At the r2SCAN+D3(BJ)-ATM level, C6H6N4O2 (space group P-1, No. 2) (at 4 GPa) (remark: doubtful) shows a harmonic average of the effective mass of holes over crystal directions of 4.168 m₀.
According to TASK, GeCl4 (space group I-42m, No. 121) (at 6 GPa) (remark: doubtful) has a harmonic average of the effective mass of holes over crystal directions of 3.227 m₀.
According to mBEEF, the barium strontium platinum oxide BaSrPt2O6 (space group P3m1, No. 156) has a harmonic average of the effective mass of holes over crystal directions of 2.402 m₀.
In the lab, InP (P63mc) shows a hole mass of 0.25 m_e (nanostructure, in the basal plane, magneto-photoluminescence up to 29 T). At the r2SCAN+D3(BJ) level, wurtzite InP (+1.5% shear strain between [0001] and [1-100]) shows a harmonic average of the effective mass of holes over crystal directions of 0.204 m₀.